Mn$_{5}$Ni (space group Amm2) was studied in r2SCAN, where its cell volume per atom equals 10.4 Å^3/atom. Within HSE06, ordered Zr$_{0.25}$Hf$_{0.75}$Se$_{2}$ (space group R$\bar{3}$m) is found to have a calculated bandgap energy of 1.00 eV. Within PBEsol, Mn$_{2}$Fe$_{3}$Co$_{2}$ (space group I4mm) (remark: doubtful) is found to have a ρ of 9.007 g/cm³, a mean nearest-neighbour (NN) spacing of 2.429 Å, a unit-cell edge length a of 2.431 Å, a c-axis length of 24.66 Å and an average distance from the Co site to its 12 nearest neighbors of 2.445 Å. Within PET-MAD-S 1.6 (machine-learned potential), Sr$_{2}$CN$_{2}$F$_{2}$ (space group P$\bar{3}$m1) is found to have a formation energy of -2.42 eV/atom. β-tungsten oxide (W$_{10}$O$_{29}$) (applied [001]–[010] shear of +3.6%) was studied in r2SCAN (remark: doubtful: the cells may differ in a second way, such as a distortion that only some of them made, so their differences needn't come from the stated change), where its mean nearest-neighbour (NN) spacing equals 1.815 Å. cubic perovskite calcium titanate was studied in rigid-ion Morse (force field), where its total energy with respect to the Pnma structure equals 29.86 meV atom⁻¹. Within rVV10, ZrNbSe$_{3}$Te (space group Pm) is found to have a cell volume per atom of 25.4 Å^3/atom. NiAg$_{8}$ (space group I4/mmm) was studied in PBEsol+DMFT, where its largest screened d-shell local moment in the paramagnetic phase equals 0.436 μB, its instantaneous d-shell moment (maximum over sites) equals 0.986 μB and its mass enhancement m*/m equals 1.679. Within PBEsol, CaAl2Te4 (space group I422) (+3% biaxial strain in the (110) plane, other dimensions held) is found to have an effective mass of electrons of 0.29 m0. InBP$_{2}$ (space group P3m1) was studied in TPSS (remark: doubtful: it includes the strain energy of another functional's geometry), where its formation energy equals 0.18 eV/atom. Within HLE17, BeZnSn$_{2}$As$_{4}$ (space group I$\bar{4}$2m) is found to have a calculated bandgap energy of 0.43 eV. BaSr$_{3}$O$_{3}$ (space group Ima2) was studied in PBEsol, where its relative energy E$_{rel}$ (reference: R3m ordering) equals 2.526 meV atom⁻¹. Within PBEsol, Ti$_{2}$VTe$_{4}$ (space group P$\bar{1}$) is found to have a formation energy of -0.64 eV/atom. Within LDA, ordered Sn$_{0.5}$Ge$_{0.5}$Se (space group Pmn2$_{1}$) (remark: doubtful: it includes the strain energy of another functional's geometry) is found to have a relative energy E$_{rel}$ (reference: P21/c ordering) of 1.724 meV atom⁻¹. Within PBEsol, ordered Mg$_{0.2}$Hg$_{0.8}$S$_{0.6}$Te$_{0.4}$ (space group R3m) is found to have a formation energy of -0.26 eV/atom. Ag$_{8}$In$_{3}$Sn (space group R3m) was studied in LDA (remark: doubtful: the k-mesh, or the interpolation on it, may be too coarse), where its average DOS within approximately ±0.4 eV of the Fermi level equals 0.353 states/eV per atom. Within rev-vdW-DF2, Sn$_{4}$TiSe$_{8}$Te$_{2}$ (space group P3m1) is found to have an average DOS within approximately ±0.4 eV of the Fermi level of 0.389 states/eV per atom. Within rSCAN, TlAlPo$_{2}$ (space group I4/mcm) (+1.5% equibiaxial strain in (001)) is found to have a cell volume per atom of 34.9 Å^3/atom. Within r2SCAN, YNbSe4 (space group I41/a) (at 2 GPa) is found to have a cell volume per atom of 25.6 Å^3/atom. Nb$_{3}$PtS$_{6}$Se$_{2}$ (space group P3m1) was studied in MACE-MPA-0 (machine-learned potential) (remark: doubtful: it includes the strain energy of another functional's geometry), where its formation energy equals -0.77 eV/atom. Within HSE06, NiPbCl6 (space group R-3) is found to have a formation energy of -0.64 eV/atom. Within HISS, C$_{20}$H$_{8}$Cl$_{4}$N$_{2}$ (space group P2$_{1}$/c) is found to have a calculated bandgap energy of 1.01 eV. Within r2SCAN, TiVN$_{2}$ (space group R$\bar{3}$m) (-1.2% [11$\bar{2}$0] uniaxial strain) is found to have an average DOS within approximately ±0.2 eV of the Fermi level of 0.526 states/eV per atom, a Fermi-surface average of v$_{F}$ of 4.794 10⁵ m/s, an elastic strain energy of 2.089 meV atom⁻¹ and a uniaxial stress σ (positive in tension) of -5.826 GPa. CdTe (space group Pnma) was studied in HSE06+D3(BJ), where its cell volume per atom equals 31.4 Å^3/atom. When CdTe (F-43m) is measured, the volume is 34.01 Å³/atom (diffraction).